Computed values

HSbS$_2$ [C2/m, no. 12] by DFT (LDA) (remark: doubtful) -> hole mass (harmonic mean over directions) 0.840 m_e
SnAlZr$_6$ [P4/mmm, no. 123] by DFT (r2SCAN) -> volume 21.6 Å³/atom
GaTaO4 [Cmmm] by DFT (LDA) -> transverse speed of sound in a polycrystal 3.599 km/s, elastic Debye temperature 543.6 K
CaLaNi2Si4 [Amm2] by DFT (r2SCAN) -> longest distance from Si to its first shell of neighbours 2.427 Å
V$_2$HfS$_6$ [P$\bar{3}$1m, no. 162] by rVV10 -> volume 19.5 Å³/atom
Ni$_2$LaSrSb$_2$ [P$\bar{3}$m1, no. 164] by DFT (PBEsol) -> formation energy -0.78 eV/atom
aluminum arsenate [Cmmm, no. 65] by SevenNet-0 (machine-learned potential) -> shear modulus (Hill average) 132.7 GPa, Young's modulus (Hill average) 325.7 GPa, Poisson's ratio (Hill average) 0.227, longitudinal speed of sound in a polycrystal 8.718 km/s, transverse speed of sound in a polycrystal 5.180 km/s, elastic Debye temperature 812.5 K
NiB [Cmcm] by DFT (LDA) -> volume 7.6 Å³/atom [expt.: volume 8.02 Å³/atom (diffraction)]
w-BN [P63mc], +3.38% shear strain between [1-100] and [11-20] by HISS -> calculated smallest direct gap 10.62 eV, energy relative to the unstrained cell 9.231 meV/atom, shear stress 15.17 GPa [expt.: BN (hexagonal (h-BN), P63/mmc): smallest direct gap 6.45 eV (film, doped, 300 K, photocurrent excitation spectroscopy)]
Al$_2$ScGaN$_4$ [Cm, no. 8] by DFT (PBEsol) -> volume 9.3 Å³/atom
AlWS$_4$ [Cmmm, no. 65], +1.8% shear strain between [100] and [001] by DFT (r2SCAN) -> lowest optical phonon at the zone centre (negative if imaginary) -157.9 cm⁻¹
Au$_3$PtRu$_2$V$_2$ [Fmmm, no. 69] by DFT (LDA) -> magnetic moment 0.19 μB/atom